Computed values

MoSi2-type Ti₂Pd (I4/mmm, no. 139) / EAM (force field) / volume per atom: 17.2 Å³ per atom; vs observed: volume 16.00 Å³/atom (diffraction)